Rb2PbSeSO6 in R-3m / GGA-PBEsol / mean electron effective mass 0.47 electron masses
AlB5N6 in P3m1 / GFN1-xTB (tight binding) / volume 6.8 Å³ per atom
Cl2NNa4P in P3m1 / PBE+D3 / density of states within about 0.2 eV of the Fermi level 0.169 states/eV per atom
MgO2Zn in R-3m / HSEsol / calculated smallest direct gap 4.718 eV [observed: MgO2Zn (alloy, P63mc): band gap = 4.5 eV (film)]
Mg5ZnO6 in Cmmm, at 8 GPa / GGA-PBEsol / hole mass (harmonic mean over directions) 0.798 m_e
F4MgPd in Cmmm / LDA / density of states within about 0.2 eV of the Fermi level 0.879 states/eV per atom
AlGaSb2 in R3m / GGA-PBE / calculated smallest direct gap 0.150 eV
WMoO6 in P21 / SevenNet-0 (machine-learned potential) / lowest optical phonon at the zone centre (negative if imaginary) 34.18 cm⁻¹
orthorhombic palladium disulfide / rev-vdW-DF2 / lattice constant a 5.515 Å / lattice constant b 5.591 Å / lattice constant c 7.361 Å / density 4.991 g/cm³ / mean distance to the nearest neighbour 2.182 Å / shortest distance from S to its first shell of neighbours 2.102 Å [observed: a = 5.46, b = 5.541, c = 7.531 Å (powder, on the paper's own axes), density = 4.71 g/cm³ (orthorhombic)]
CaF2 in Fm-3m / GGA-PBEsol (remark: without LO-TO splitting) / highest zone-center phonon frequency 320 cm⁻¹ [observed: highest zone-centre phonon = 323 cm⁻¹ (fluorite, single crystal, 300 K, Raman spectroscopy)]
lithium niobite (LiNbO2) in P-6m2 / GGA-PBEsol (remark: doubtful) / density of states within about 0.4 eV of the Fermi level 0.459 states/eV per atom
CoFe2Ni5 in Pmmm / GGA-PBE / density of states within about 0.2 eV of the Fermi level 0.644 states/eV per atom / spin polarisation near the Fermi level -54.21 % / largest spin moment on one atom 2.780 μB
Ca2ZnN2 in I4/mmm / GGA-PBE / volume 16.3 Å³ per atom [observed: volume = 16.26 Å³/atom (diffraction)]
WMo7N8 in P3m1 / GGA-PBE (remark: doubtful: it includes the strain energy of another functional's geometry) / formation energy -0.43 eV per atom
Hf2MgZr in Pmm2 / SevenNet-0 (machine-learned potential) / volume 22.4 Å³ per atom
IrO4Ru in P-421m, +1.5% biaxial strain in the (110) plane / r2SCAN+rVV10 / density of states within about 0.4 eV of the Fermi level 0.471 states/eV per atom
zinc blende cadmium sulphide in F-43m / GGA-PBE (remark: doubtful) / mean electronic relative permittivity 6.338 / long-wavelength refractive index (mean over directions) 2.518 [observed: electronic permittivity = 5.27 (zincblende), refractive index = 2.5 (hawleyite, at 589 nm)]
AlGa5N6 in R3 / r2SCAN+rVV10 / calculated band gap 2.75 eV
TaVW2 in Pmmm / WC / formation energy -0.06 eV per atom
CoMgMn4O8 in F222 / r²SCAN / largest spin moment on one atom 3.730 μB
t-hafnia, -1% uniaxial strain along [001] / PET-OMat-S (machine-learned potential) / energy relative to the unstrained cell 0.914 meV/atom / uniaxial stress, positive in tension -2.686 GPa
Al4Ir3 in C2/m, on the lattice of Ni3Al4 / GGA-PBEsol / density of states within about 0.2 eV of the Fermi level 0.388 states/eV per atom
CoIrRuTa in Pmmm, -0.5% biaxial strain in the (100) plane / PET-OMat-S (machine-learned potential) / energy relative to the unstrained cell 0.725 meV/atom / mean in-plane stress, positive in tension -1.683 GPa
hexagonal H3O3Sm / PET-OMat-S (machine-learned potential) / volume 9.4 Å³ per atom
Cu3PTe4 in I-42m / GGA-PBEsol / volume 25.0 Å³ per atom
In3Mg in P4/mmm, started as P4/mmm / GGA-PBE / elastic constant C33 52.67 GPa / elastic constant C44 10.05 GPa / Poisson's ratio (Hill average) 0.370 / longitudinal speed of sound in a polycrystal 2.889 km/s / transverse speed of sound in a polycrystal 1.312 km/s / elastic Debye temperature 149.3 K
BP in P-6m2, +2% biaxial strain in the (0001) plane, other dimensions held / LDA (remark: without LO-TO splitting) / highest zone-center phonon frequency 921 cm⁻¹ [observed: unstrained BP (zinc blende, F-43m): highest zone-centre phonon = 794 cm⁻¹ (300 K, Raman scattering)]
rutile TiO2 in P42/mnm, +1.8% shear strain between [110] and [001] / AM05 / calculated smallest direct gap 1.805 eV [observed: unstrained TiO2 (rutile, P42/mnm): smallest direct gap = 3.2 eV]
SrPbO3 in Cmcm / PBE0@PBE / calculated band gap 2.63 eV [observed: SrPbO3 (Pnma): band gap = 1.76 eV (optical)]
Si5C4Ge in Imm2, -1.5% biaxial strain in the (001) plane / r²SCAN / lattice constant a 3.111 Å / lattice constant b 16.18 Å / lattice constant c 4.642 Å / density 3.711 g/cm³ / mean distance to the nearest neighbour 1.932 Å / shortest distance from Ge to its first shell of neighbours 2.270 Å
Ga2IN in P-6m2 / rVV10 / density of states within about 0.2 eV of the Fermi level 0.186 states/eV per atom
Ge3N4 in I-43d / HSE06@PBE / calculated smallest direct gap 3.362 eV